Calculated properties

- ordered Sn₀.₃Ge₀.₁Si₀.₆ [R3m, #160]: PET-MAD-S 1.6 (machine-learned potential) volume 24.5 Å³/atom
- Cs₂SrGeI₆ [P4/mmm, #123], at p = 1.5 GPa: PET-OMat-S+D3(BJ) (machine-learned potential) volume 43.4 Å³/atom
- HfCo₆Ge₆ [P6/mmm, #191]: DFT (PBE) volume 13.2 Å³/atom
- beta-tin [I4₁/amd, #141]: DFT (PBE) volume 28.5 Å³/atom; vs experimental value: volume = 27.06 Å³/atom (298 K, diffraction)
- CdZrO₂Br₂ [P4mm, #99], at p = 4 GPa: PBE+D3(BJ) volume 17.4 Å³/atom
- ordered In₀.₆Al₀.₄P [I4̄m2, #119], (001) biaxial strain, ε = -1%: DFT (PBEsol) volume 23.1 Å³/atom
- ordered Mg₀.₅Cd₀.₂₅Zn₀.₂₅S [I4̄2m, #121], (001) biaxial strain, ε = -1.2%: PET-MAD-S 1.6 (machine-learned potential) volume 22.3 Å³/atom
- SrO (strontium oxide) [P4/nmm, #129]: PBE+D3(BJ) volume 16.7 Å³/atom; vs experimental value: SrO (Fm-3m): volume = 17.18 Å³/atom (diffraction)